Simulation summary

Q: What does GGA-PBE give for a (11-20)-oriented hexagonal CrMo3N4 surface [P-6m2] (4.2 Å film) (remark: doubtful)?
A: The calculated E_gap is 0.00 eV.

Q: What does GGA-PBEsol give for a (110)-oriented tetragonal ordered Sc0.6In0.4N surface [I4/mmm] (4.5 Å film)?
A: The calculated E_gap is 1.16 eV.

Task: estimate the revPBE+D3(BJ) result for a (11-20)-oriented hexagonal AgAl surface [P-6m2] (7.3 Å film).
Answer: calculated E_gap 0.00 eV

Task: estimate the HSE06@PBE result for InGa2N3 [Cmc21].
Answer: calculated E_gap 1.93 eV

Task: estimate the LDA result for orthorhombic Bi2GeO7Sn [Imma].
Answer: calculated E_gap 2.46 eV

Q: What does GGA-PBE give for a (001) thin film of W (about 14 Å thick, with Mo for the outermost W)?
A: The calculated E_gap is 0.00 eV.

Task: estimate the GGA-PBEsol result for a (001)-oriented tetragonal CN2Zr3 surface [I4/mmm] (6.9 Å film).
Answer: calculated E_gap 0.00 eV

Task: estimate the HSE06@PBE result for CuAu-ordered GaAs0.5P0.5.
Answer: calculated E_gap 1.57 eV
As measured, GaAs0.5P0.5 (alloy, F-43m) has a band gap of 2.0 eV (300 K).